C2 Pb1 Si2 Sn1 (#156); PBEsol; volume 16.5 Å³/atom
Ag4In (P-6m2), +1.2% biaxial strain in the (0001) plane; PBEsol; lattice constant a 3.023 Å; lattice constant c 22.94 Å; density 9.996 g/cm³; mean distance to the nearest neighbour 2.870 Å; shortest distance from Ag to its first shell of neighbours 2.836 Å; longest distance from Ag to its first shell of neighbours 3.023 Å
Au5 Co1 Sn6 (#164); PBEsol; volume 21.3 Å³/atom
theta-Fe3C, +2% axial strain in the [001] direction; PBE; volume 9.7 Å³/atom; vs observed: unstrained Fe3C (Pnma): volume = 9.66 Å³/atom (20 K, diffraction)
Al3 O8 Sc1 Zn2 (#8); SevenNet-l3i5 (machine-learned potential); energy of formation -2.61 eV/atom
KLaTe2 (R-3m), -1% uniaxial strain along [1-100]; PBEsol; energy relative to the unstrained cell 0.512 meV/atom; uniaxial stress, positive in tension -0.381 GPa
ordered ZnS0.5Te0.5 (#156), biaxial ε∥ = -2.25%, (11-20) plane; GW (G₀W₀@PBE); calculated smallest direct gap 1.084 eV
ordered WGe0.5Si1.5 (#8), biaxial ε∥ = -3.6%, (001) plane; PBE; density of states within about 0.2 eV of the Fermi level 0.142 states/eV per atom; energy relative to the unstrained cell 60.57 meV/atom; mean in-plane stress, positive in tension -20.01 GPa